Simulation summary

With SOGGA, we obtain for Ti2Hf3WC3 [P3m1, no. 156] a density of states within about 0.2 eV of the Fermi energy of 0.753 states/eV per atom.
With r2SCAN+rVV10, we obtain for RhPt2Sn [P4/mmm, no. 123] a volume of 16 Å3/atom.
Calculations on YHf2N3 [P-3m1] with SevenNet-0 (machine-learned potential) yield a volume of 13 Å3/atom.
With r2SCAN, we obtain for Ta2Li [P2_1/m, no. 11] a unit-cell edge length a of 2.683 Å, a unit-cell parameter b of 4.746 Å, a cell length c of 8.461 Å, a density ρ of 11.37 g/cc, an average nearest-neighbor distance of 2.683 Å and a conventional-cell β of 90.94 °.
With DD-RSH-CAM, we obtain for Mg2SiO4 [P-3m1, no. 164] (+3% biaxial strain parallel to (0001), zero out-of-plane strain) a calculated direct band gap of 8.752 eV. As measured, unstrained Mg2SiO4 (forsterite, olivine, Pnma) has a band gap of 8.8 eV (approximate).
With rev-vdW-DF2, we obtain for CaRhN [P4/mmm, no. 123] an E_form of -0.7 eV/atom.
Calculations on inverse spinel Cd2SnO4 [Imma] with r2SCAN yield a volume of 14 Å3/atom. In the lab, Cd2SnO4 (Pbam) shows a volume of 12.51 Å³/atom (diffraction).
Calculations on RuRhGa2 [P4/mmm] with vdW-DF3-opt1 yield an E_form of -0.5 eV/atom.